Simulation summary

1. BF₂N₃Sr₄ in R3̄m: r2SCAN+rVV10 (remark: without LO-TO splitting) ω_max(Γ) 1823 1/cm
2. BrNaO₂ in C2/c: DFT-r2SCAN (remark: without LO-TO splitting) ω_max(Γ) 710 1/cm
3. SnClF in Pnma: r2SCAN+rVV10 (remark: without LO-TO splitting) ω_max(Γ) 359 1/cm
4. P3NSe3 in R3: r2SCAN+rVV10 (remark: without LO-TO splitting) ω_max(Γ) 778 1/cm
5. Sc2ZrO5 in P-1: DFT-r2SCAN (remark: without LO-TO splitting) ω_max(Γ) 761 1/cm
6. NbTe₄Tl₃ in I4̄3m: r2SCAN+rVV10 (remark: without LO-TO splitting) ω_max(Γ) 261 1/cm
7. NaNdTi2O6 in P-1: DFT-r2SCAN (remark: without LO-TO splitting) ω_max(Γ) 871 1/cm
8. LiMgPO4 in I-4: DFT-r2SCAN (remark: without LO-TO splitting) ω_max(Γ) 1038 1/cm
9. AcBiO₂Se in Cm: DFT-r2SCAN (remark: without LO-TO splitting) ω_max(Γ) 454 1/cm
10. Cd(HCO2)(OH) in Pmn21: DFT-r2SCAN (remark: without LO-TO splitting) ω_max(Γ) 3555 1/cm
11. HfO₄Rb₂Sr in I4̄: DFT-r2SCAN (remark: without LO-TO splitting) ω_max(Γ) 727 1/cm
12. BiClTe in P6₃mc: r2SCAN+D4 (remark: without LO-TO splitting) ω_max(Γ) 194 1/cm
13. Ba₂CaMoO₆ in Fm3̄m: DFT-r2SCAN (remark: without LO-TO splitting) ω_max(Γ) 811 1/cm; vs measured: highest zone-centre phonon 802 cm⁻¹ (powder, Raman)
14. TlAs4O6(N3) in P6/mmm: r2SCAN+rVV10 (remark: without LO-TO splitting) ω_max(Γ) 2104 1/cm
15. C₂HgN₂S₂ in C2/m: r2SCAN+D4 (remark: without LO-TO splitting) ω_max(Γ) 2140 1/cm; vs measured: highest zone-centre phonon 2112 cm⁻¹ (Raman spectroscopy)
16. AlO₄Ta in P4̄2₁m: DFT-r2SCAN (remark: without LO-TO splitting) ω_max(Γ) 889 1/cm
17. sphene (CaO₅SiTi) in C2/c: DFT-r2SCAN (remark: without LO-TO splitting) ω_max(Γ) 989 1/cm
18. ILuTe in Cmcm: r2SCAN+rVV10 (remark: without LO-TO splitting) ω_max(Γ) 153 1/cm
19. Li₂Se₃Sn in Cc: r2SCAN+rVV10 (remark: without LO-TO splitting) ω_max(Γ) 391 1/cm
20. BaO₆SrTi₂ in Cm: DFT-HSE06 (remark: without LO-TO splitting) ω_max(Γ) 769 1/cm
21. Cs2PbO3 in Cmcm: DFT-r2SCAN (remark: without LO-TO splitting) ω_max(Γ) 583 1/cm
22. LiNaO₄S in I4̄: DFT-r2SCAN (remark: without LO-TO splitting) ω_max(Γ) 1116 1/cm
23. F₃I₅Sr₄ in P6̄2m: DFT-r2SCAN (remark: without LO-TO splitting) ω_max(Γ) 269 1/cm
24. BiCuO₂ in R3̄m: DFT-HSE06 (remark: without LO-TO splitting) ω_max(Γ) 625 1/cm